Simulation summary

Formula; Space group; System; Theory; Remark; Result; experiment
c-boron nitride; -; (110) surface, 19.1 Å slab; HSE06@PBE; -; calculated minimum vertical band gap 4.571 eV; BN (hexagonal (h-BN), P63/mmc): smallest direct gap = 6.45 eV (film, doped, 300 K, photocurrent excitation spectroscopy)
CuPt-ordered Ga₂PAs; R3m; (112̄0) surface, 5.9 Å slab; HSE06@PBE; -; ionisation energy 5.54 eV; -
HfPtS₂Te₂; Pm; atomically thin sheet, layer count 1; r²SCAN+rVV10; -; workfunction 5.35 eV; -
Ge3N4; P31c; neutral Ge vacancy (site 2 of 2), 28-atom cell; DFT-PBE; -; "average displacement of first-nearest-neighbor atoms away from the defect site 0.047 Å; largest host-atom relaxation distance 0.320 Å"; -
gallium phosphide; -; Oᵢ⁰, supercell size: 32 atoms; PBEsol+D3; -; "calculated largest gap near EF 1.288 eV; calculated energy gap between occupied and unoccupied states 1.288 eV"; undoped GaP (zinc blende, F-43m): band gap = 2.26 eV (indirect)
CsFe2As2; I4/mmm; -; DFT-PBEsol; -; "a-axis length 3.706 Å; unit cell dimension c 15.24 Å; theoretical density 6.259 g/cm^3; mean NN distance 2.571 Å; min. internuclear distance 2.325 Å"; a = 3.894 Å (single crystal, single-crystal diffraction)
gamma''-Ni₃Nb; -; (100) surface, 3.6 Å slab; DFT-r2SCAN; doubtful: it includes the strain energy of another functional's geometry; surface formation energy 2.76 J m-2; -
TiVGe₄; F222; (110) surface, 4.2 Å slab; DFT-PBEsol; -; electronic DOS in a window of about ±0.2 eV centered on the Fermi energy 0.594 states/eV per atom; -
WMoS₃Se; Pm; atomically thin sheet, layer count 1; optB86b-vdW; -; directionally averaged hole effective mass (harmonic mean) 0.533 m₀; -
bcc iron; Im3̄m; (001) surface, 21.2 Å slab; DFT-PBE; -; surface formation energy 2.52 J m-2; Fe (δ, Im-3m): mean surface energy = 2.22 J/m² (high temperature, near melting point)
zirconium ditelluride; P3̄m1; Bi(Te), biaxial ε∥ = -0.75% on (0001), doping level 1/18; DFT (LDA); -; electronic DOS in a window of about ±0.4 eV centered on the Fermi energy 0.397 states/eV per atom; -
strontium gallium tantalate; I4/m; V(O)⁰ (4-fold site), 30-atom host supercell, chemical potentials taken from the elemental phases; MACE-MPA-0 (machine-learned potential); -; formation enthalpy 5.62 eV; -
H4NBr; P-43m; (110) surface, 11.2 Å film; PBE+D3; -; surface formation energy 0.31 J m-2; -
Hf₃S₅Te; Cm; atomically thin sheet, layer count 1; r²SCAN+rVV10; -; calculated band gap 0.17 eV; -
LiNbO3-type magnesium titanate; R3c; -; MACE-MPA-0 (machine-learned potential); -; "modulus of rigidity (Hill average) 75.70 GPa; E_Hill 195.3 GPa; single-crystal elastic constant C11 296.7 GPa; single-crystal elastic constant C12 116.6 GPa; single-crystal elastic constant C13 83.86 GPa; single-crystal elastic constant C33 245.8 GPa"; -
Fe₂CoNi; P4/mmm; (110) surface, 6.1 Å slab; DFT (LDA); -; magnetic moment 1.91 Bohr magnetons per atom; -